- Zn2HgSeTe2 in P3m1, no. 156, biaxially strained by +3% in the (10-10) plane: Stillinger-Weber (force field) (remark: without LO-TO splitting) top optical phonon 285 cm⁻¹
- NiCoB2 in Amm2, no. 38, biaxially strained by +3% in the (001) plane: GGA-PBEsol longest distance from B to its first shell of neighbours 2.189 Å
- PbTe in P63/mmc, -4.5% biaxial strain in the (0001) plane: CHGNet 0.3.0 (machine-learned potential) volume 34.2 Å³ per atom [measured: unstrained PbTe (Fm-3m): volume 33.61 Å³/atom (298 K, diffraction)]
- ordered Sn0.5Ge0.5Pb7 in P-4m2, no. 115: GGA-PBE density 7.607 g/cm³, mean distance to the nearest neighbour 2.964 Å, lattice constant a 9.857 Å, lattice constant c 6.947 Å, mean distance from the Pb site to its 4 nearest neighbours 3.031 Å
- NbSi3C2Ge2 in Cmm2: GFN1-xTB (tight binding) (remark: doubtful: it relaxed to a cell whose proportions differ from the given one's by over 8%) volume 15.9 Å³ per atom
- HfPdSe4 in P2/m, on the lattice of HfPdTe4: rVV10 density of states within about 0.2 eV of the Fermi level 0.338 states/eV per atom
- tetragonal GeO2: LAK calculated band gap 2.37 eV [measured: band gap 4.68 eV (rutile, 10 K, optical absorption)]
- HfO2 in C2/m, no. 12, biaxially strained by +0.8% in the (100) plane: PET-OMAD-S (machine-learned potential) energy relative to the unstrained cell 1.592 meV/atom, mean in-plane stress, positive in tension 2.202 GPa
- ordered W0.5Mo0.5Te2, ultrathin sheet: optB88-vdW calculated band gap 1.00 eV
- ordered KTa0.5Nb0.5O3 in R3m, no. 160, biaxially strained by +2.25% in the (0001) plane: GGA-PBE lattice constant a 5.844 Å, lattice constant c 13.90 Å, density 5.428 g/cm³, mean distance to the nearest neighbour 2.091 Å, shortest distance from O to its first shell of neighbours 1.912 Å, longest distance from O to its first shell of neighbours 2.190 Å
- EuMoC4 in Pbam: PBE+U volume 12.2 Å³ per atom
- C5Si in P3m1, no. 156, biaxially strained by +1.5% in the (0001) plane: PBE+D3(BJ) mean electronic relative permittivity 6.821, long-wavelength refractive index (mean over directions) 2.612, birefringence (extraordinary less ordinary index) -0.054
- Rh2LiAs in Fm-3m, no. 225, P = 6 GPa: GGA-PBEsol lattice constant a 5.800 Å, density 9.792 g/cm³, mean distance to the nearest neighbour 2.512 Å, shortest distance from As to its first shell of neighbours 2.512 Å, longest distance from As to its first shell of neighbours 2.512 Å, change in volume -2.900 %
- TiSn2S4Se2 in P-3m1, -0.8% biaxial strain in the (0001) plane: PBE+D3(BJ) volume 21.9 Å³ per atom
- ordered W0.5Mo0.5O3 in P4cc, no. 103, biaxially strained by -0.5% in the (001) plane: SevenNet-0 (machine-learned potential) energy relative to the unstrained cell 0.144 meV/atom, mean in-plane stress, positive in tension -0.358 GPa
- ordered Hf0.25Ti0.75N in Pm-3m, no. 221: r2SCAN meta-GGA density of states within about 0.2 eV of the Fermi level 0.405 states/eV per atom
- AlGaInSb3 in Cm, no. 8: HSE06@PBE calculated smallest direct gap 0.853 eV
- Ga2InN3 in C222, no. 21: PBE0 calculated band gap 2.58 eV
- Pb2MnCa in I4/mmm, no. 139: PET-OMat-S (machine-learned potential) (remark: not the ground state) bulk modulus 33 GPa
- ordered In0.5Al1.5O3 in Cm, no. 8: DFT-LDA hole mass (harmonic mean over directions) 2.977 m_e
- B2NP in P3m1: rev-vdW-DF2 calculated smallest direct gap 0.989 eV
- GeSb2S4, ultrathin sheet: MS2 (remark: doubtful) electron affinity 5.85 eV
- ordered W0.25Mo0.75N in Fdd2, no. 43: MACE-MPA-0 (machine-learned potential) bulk modulus 421 GPa
- TiSiO4 in Cmmm: GGA-PBEsol bulk modulus 256 GPa
- Cr4CuCoO8 in F-43m, no. 216, using the CoCuRh4O8 cell parameters: GGA-PBEsol mean distance to the nearest neighbour 1.996 Å, mean distance from the Cr site to its 6 nearest neighbours 2.007 Å
- InYN2 in Cm, no. 8: GGA-PBEsol density 7.164 g/cm³, mean distance to the nearest neighbour 2.336 Å, lattice constant a 17.23 Å, lattice constant b 3.396 Å, lattice constant c 5.846 Å, β of the conventional cell 109.6 °
- Sc2Te2Se in I-4m2, no. 119: DFT-LDA energy of formation -1.09 eV per atom
- Li3Mn2La in P6/mmm, no. 191, [1-100] axis strained uniaxially by -1.2%: GGA-PBEsol volume 18.7 Å³ per atom
- Ru2CoSn in Fm-3m: GGA-PBEsol density of states within about 0.4 eV of the Fermi level 1.350 states/eV per atom, spin polarisation near the Fermi level -23.11 %, largest spin moment on one atom 1.856 μB
- ordered NiP0.5As0.5 in Amm2, no. 38, -1.5% biaxial strain in (001), no Poisson relaxation: GGA-PBEsol density of states within about 0.4 eV of the Fermi level 0.511 states/eV per atom, energy relative to the unstrained cell 7.158 meV/atom, mean in-plane stress, positive in tension -5.916 GPa
- InGaAlN3 in P3m1: PBE0 calculated smallest direct gap 2.638 eV
- SnMo2TiS8 in C2/m, no. 12: GFN1-xTB (tight binding) (remark: doubtful: it relaxed to a cell whose proportions differ from the given one's by over 8%) volume 19.4 Å³ per atom